Simulation summary

Nd1 S4 Sb1 Sr1 (Pnma, no. 62); HSE06 (remark: 4f levels left out); calculated energy gap: 1.99 eV
Al1 Fe3 Zr2 (P6$_3$/mmc, no. 194); r2SCAN; G-modulus: 81 GPa; elastic modulus (E): 201 GPa
O2 Se1 Tm2 (P$\bar{3}$m1, no. 164); HSE06 (remark: 4f levels left out); calculated energy gap: 3.08 eV
Bi2 Br2 Pd5 Te6 (P$\bar{3}$m1, no. 164); r²SCAN+rVV10; ρ: 8.20 g/cc; E$_{compound}$ − E$_{competing}$ phases: 98 meV per atom; E$_{coh}$: 3.37 eV per atom; density of states at the Fermi level: 0.39 per eV per atom
Ba3 Na1 O6 Ta1 (R$\bar{3}$c, no. 167); HSE06; calculated energy gap: 4.93 eV
Nb1 Ni2 Pd1 (I4/mmm, no. 139), neutral vacant niobium site (VNb); r²SCAN+rVV10; net magnetic moment of the vacancy supercell relative to the pristine supercell: 0.00 μB
Rb1 S6 Sc4 (P2/m, no. 10); r2SCAN; G-modulus: 26 GPa; elastic modulus (E): 65 GPa
Ga1 La1 Sb2 (Cmcm, no. 63); r²SCAN+rVV10; magnetic moment: 0.00 μB per atom
Mo2 O8 Zr1 (C2, no. 5); r²SCAN+rVV10; formation energy per atom: -2.48 eV per atom
Sr4BeSb2Te2 (P42/mmc); r²SCAN+rVV10; G-modulus: 24 GPa; elastic modulus (E): 59 GPa
Bi2 Ca1 O6 (P$\bar{3}$1m, no. 162); r²SCAN+rVV10; formation energy per atom: -1.54 eV per atom
Ba4 Li1 Sb1 Te3 (P3m1, no. 156), (11$\bar{2}$0) slab; r²SCAN+rVV10 (remark: a learned potential puts a cut that couldn't be used 0.14 J/m² lower); semilocal ionisation potential IP = E$_{vac}$ − E$_V$: 3.67 eV; electron affinity (semilocal DFT): 2.38 eV
Sc2TiO5 (P1); r²SCAN, of the electrons alone, at long wavelengths; refractive index anisotropy (Δn): 0.034; refractive index n: 2.084
S3 Ta1 (P2$_1$/m, no. 11); r²SCAN+rVV10; average volume per atom: 18.1 Å3/atom [expt.: S3 Ta1 (C2/m): volume 19.46 Å³/atom (293 K, diffraction)]
BaNbO3 (Cmcm); r²SCAN+rVV10; ρ: 6.38 g/cc; E$_{compound}$ − E$_{competing}$ phases: 149 meV per atom; E$_{coh}$: 6.55 eV per atom; density of states at the Fermi level: 0.21 per eV per atom
Ca3 Mg1 Te4 (Cmmm, no. 65), hydrogen at an interstitial site (H$_\text{i}$); r2SCAN; ΔV$_{rel}$(H_i): 4.4 Å3; total magnetic moment of the cell with one extra H atom relative to the pristine cell: 0.00 μB
Ge1 S5 Te24 Zn30 (C2, no. 5); HSEsol; calculated energy gap: 0.62 eV
B1 Co16 Fe8 Sn7 (Fm$\bar{3}$m, no. 225); PBEsol; average volume per atom: 12.4 Å3/atom
Ag1 As1 Ca1 S3 (P2$_1$3, no. 198); r2SCAN; G-modulus: 10 GPa; elastic modulus (E): 28 GPa
Ba4 Cu3 O7 (P4$_2$/mmc, no. 131), ion: O, by: vacancy, directions: 3; r²SCAN+U (on a learned potential's structures, which DFT didn't relax again where its forces were small, with any size correction from that potential's own relaxations) (remark: here with no correction for the supercell's size); oxygen vacancy migration energy for three-dimensional diffusion: 1.00 eV
pyrochlore Tb$_2$Ge$_2$O$_7$, ion: O, by: vacancy, directions: 1; a search for hops corrected in HSE06 (with a learned potential, which alone relaxed some or all structures) (remark: here with no correction for the supercell's size); E$_m$(V_O) along the lowest-barrier path (HSE06): 0.49 eV
InGeI3 (Pnma); r²SCAN+rVV10; average volume per atom: 35.9 Å3/atom
Be1 Se7 Te1 Zn7 (P1, no. 1); r2SCAN; B$_0$: 64 GPa
Au2 Ge1 Mg1 S4 (I$\bar{4}$2m, no. 121); r2SCAN; formation energy per atom: -0.46 eV per atom
beta′-As$_2$Te$_3$; G0W0 with spin-orbit coupling; calculated energy gap: 0.47 eV [expt.: As2Te3 (monoclinic, C2/m): band gap 1.0 eV (0 K)]
BaIr2B2 (I4/mmm), face: (0 0 1); r2SCAN; area fraction of {001} facets in the Wulff shape: 29 %
Bi2 Cs4 O5 (P$\bar{1}$, no. 2), (010) slab; r²SCAN+rVV10 (remark: perhaps lowered by a distortion); surface energy per unit area: 0.28 J m⁻²
Cs2AuH2 (I4/mmm), (114) surface; r²SCAN+rVV10; surface energy per unit area: 0.26 J m⁻²
Al2 In1 P3 (Cc, no. 9); r2SCAN; B$_0$: 83 GPa
Zr6AlC4 (Cmcm); r2SCAN (remark: the magnetic order is undecided); magnetic moment: 0.03 μB per atom
In1 Nb8 P4 Se8 (P$\bar{6}$m2, no. 187); r²SCAN+rVV10; formation energy per atom: -1.00 eV per atom
YSbI6 (R3); r²SCAN+rVV10; ρ: 4.82 g/cc; E$_{compound}$ − E$_{competing}$ phases: 1 meV per atom; E$_{coh}$: 2.98 eV per atom